DFT results

formula & symmetry & theory & formation enthalpy [eV atom⁻¹] & measured \\
\hline
cubic aluminium nitride & F$\bar{4}$3m, no. 216 & SCAN & -1.64 & AlN (P63mc): formation enthalpy = -76.1 kcal/mol (298 K, dissociation pressure) \\
C40 NbSi2 & P6222 & optB86b-vdW & -0.55 & formation enthalpy = -32.1 kcal/mol (298 K) \\
Au$_3$Ho & Pmmn, no. 59 & revPBE & -0.72 & - \\
Nb$_2$Mg$_4$O$_9$ & P$\bar{3}$c1, no. 165 & r2SCAN0 & -3.04 & formation enthalpy = -4424 kJ/mol (powder, DSC heat of reaction of MgO with Nb2O5) \\